{"formula": "In3AlS6", "sg": "R3", "case": "Sn substituting for In (site 1 of 3), 1 in 9", "xc": "r²SCAN", "remark": "doubtful: the moment doesn't fit the electron count, so bands are partly filled on this k-mesh", "cell spin magnetic moment [μB]": 0.875, "maximum local spin moment [μB]": 0.203}
{"formula": "Ge4SSe2Te", "sg": "Pm", "case": "neutral Ge-on-Te antisite, 32-atom cell, from the pure elements", "xc": "r²SCAN+rVV10", "defect formation energy [eV]": 1.6}
{"formula": "Hf-Ni compound HfNi3", "sg": "R-3m", "xc": "GGA-PBEsol", "E_f [eV/atom]": -0.5, "experiment": "HfNi3 (P63/mmc): formation enthalpy = -200 kJ/mol"}
{"formula": "tungsten titanium carbide WTiC2", "sg": "R-3m", "case": "(10-10) surface plane, 5.2 Å thick layer", "xc": "LDA", "D(E) averaged from about 0.2 eV below to about 0.2 eV above E_F [states/eV per atom]": 0.472}
{"formula": "Heusler MnCo2Si", "sg": "Fm-3m", "xc": "MACE-MPA-0 (machine-learned potential)", "mean atomic volume [Å3/atom]": 11, "experiment": "volume = 11.09 Å³/atom (diffraction)"}
{"formula": "scandium gallium aluminum sulfide Sc2GaAlS6", "sg": "R3", "xc": "GGA-PBE", "computed E_gap [eV]": 1.1}
{"formula": "sodium cobalt tin oxide Na2CoSnO4", "sg": "C2/m", "case": "Sb-on-Co substitution (Sb_Co), 1-in-4 replacement", "xc": "GGA-PBE", "cell spin magnetic moment [μB]": 8, "maximum local spin moment [μB]": 2.303}
{"formula": "tantalum silicide TaSi2", "case": "film with its surfaces parallel to the (0001) planes, approximately 9 Å thick, with As on the outermost Si sites", "xc": "LDA", "D(E) averaged from about 0.2 eV below to about 0.2 eV above E_F [states/eV per atom]": 0.331}
{"formula": "titanium sulfide TiS2", "case": "neutral Ti vacancy (V_Ti) in a sheet, 48 atoms per supercell", "xc": "GGA-PBE", "remark": "doubtful: the moment doesn't fit the electron count, so bands are partly filled on this k-mesh", "cell spin magnetic moment [μB]": 1.5, "maximum local spin moment [μB]": 0.259}
{"formula": "cesium potassium chloride CsK3Cl4", "sg": "Pm-3m", "xc": "GGA-PBE", "computed E_gap [eV]": 4.6}
{"formula": "Pd4S", "sg": "P-421c", "case": "neutral Pd-on-S antisite, 40-atom cell", "xc": "GGA-PBEsol", "D(E) averaged from about 0.4 eV below to about 0.4 eV above E_F [states/eV per atom]": 0.695}
{"formula": "Ta-Mo compound TaMo", "sg": "Cmmm", "case": "Fe-on-Mo substitution (Fe_Mo), 6.25% Fe substitution", "xc": "GGA-PBE", "D(E) averaged from about 0.4 eV below to about 0.4 eV above E_F [states/eV per atom]": 0.742, "electron spin polarization in an energy window around E_F [%]": 2.81, "cell spin magnetic moment [μB]": 0.384, "maximum local spin moment [μB]": 0.855}
{"formula": "GeBi2Te4", "sg": "R3m", "case": "2D sheet, thickness of 2 layers", "xc": "rSCAN", "remark": "doubtful: the gap is so narrow that the bands may be crossed or inverted", "computed min. direct gap [eV]": 0.048, "experiment": "bulk GeBi2Te4 (R-3m): band gap = 0.2 eV"}
{"formula": "magnesium zinc selenide MgZnSe2", "sg": "R3m", "case": "(11-20) surface plane, 6.1 Å thick layer", "xc": "WC", "EA [eV]": 3.5}
{"formula": "Rb4Cl3F", "sg": "Pm-3m", "xc": "GGA-PBEsol", "remark": "doubtful", "direction-averaged hole mass m_h (harmonic mean) [mₑ]": 5.358}
{"formula": "In6Te3SeS2", "case": "sheet", "xc": "WC", "remark": "doubtful: it includes the strain energy of another functional's geometry", "mixing enthalpy ΔH_mix with respect to In2TeSe and In2TeS in the same 2D structure [meV/atom]": -1.267}